AuPd₄ in Immm; EAM (force field); average volume per atom 15.2 A^3/atom
ordered Sr₀.₅Ca₀.₅ZnSi in P3̄m1, neutral V_Si, 24-atom simulation cell; hybrid DFT (HSE06); N(E) within ~0.4 eV of E_F 0.307 states/eV per atom
ordered Ta₀.₅Nb₀.₅C in P31m, neutral Nb_Ta (3-fold site), vs. pure elements, 36 atoms/cell; hybrid DFT (HSE06) (remark: doubtful: it includes the strain energy of another functional's geometry); ΔE_f -0.09 eV
In₂CuAsSe₂ in I4̄m2, Sb_Se, 1 in every 10 substituted; DFT (r2SCAN); substitutional energy 1.54 eV
Y₆AsN₂S₂ in C2/m, (110) slab, 5.3 Å thick film; DFT (PBEsol); surface energy per unit area 1.21 J/m2
BiSc₂SbO₈ in Cmmm; TM; directionally averaged hole effective mass (harmonic mean) 1.672 m_0
BaMnO₃ (barium manganite) in R3m; r²SCAN+rVV10; maximum spin magnetic moment on a single atom 2.564 Bohr magnetons; vs experiment: BaMnO3 (P63/mmc): ordered moment = 1.31 μB (for Mn, 1.7 K, neutron powder diffraction)
Al₄Ru₅Nb in P4/mmm, (110) slab, 6.4 Å thick film; DFT (PBEsol); E_vac − E_F 4.81 eV
CuMoTiZr in F4̄3m; DFT (LDA); N(E) within ~0.4 eV of E_F 0.791 states/eV per atom
Ni₄Co in R3̄m, (101̄1) slab, 6.3 Å thick film; MEAM (force field); surface energy per unit area 2.01 J/m2
Ir₃CoRh₄Mn₄Si₄ in P4̄3m; DFT (PBEsol); N(E) within ~0.4 eV of E_F 0.567 states/eV per atom; spin polarization ratio near the Fermi energy -9.74 %; maximum spin magnetic moment on a single atom 3.524 Bohr magnetons; mixing energy relative to MnRhCoSi and MnRhIrSi in the F4̄3m structure 0.882 meV per atom
HfSe₅ in Cmcm, neutral V_Se (6-fold site), 36-atom supercell, Hf-rich conditions; BEEF-vdW (remark: doubtful: it includes the strain energy of another functional's geometry); ΔE_f 0.33 eV
Cu₅Pt₅Y₂ in Pmmm, neutral Cu_Y (18-fold site), 24-atom simulation cell; DFT (r2SCAN); average displacement of first-nearest-neighbor atoms away from the defect site -0.020 Å; largest atomic shift in the host crystal 0.223 Å
MgAgCl3 in P21/m, (110) surface, 13.1 Å film; HISS; ionisation energy 8.12 eV
Ga₄NbTiV₄ in P4/m; PET-MAD-S 1.6 (machine-learned potential); polycrystalline transverse sound velocity 3.583 km s⁻¹; θ_D^el 483.1 K
GaB₄P₅ in Imm2, Al_B (site 1 of 2), 1 in every 12 substituted; DFT (PBEsol); calculated width of the largest electronic gap close to E_F 0.295 eV; calculated energy of the lowest unoccupied state relative to the highest occupied state 0.295 eV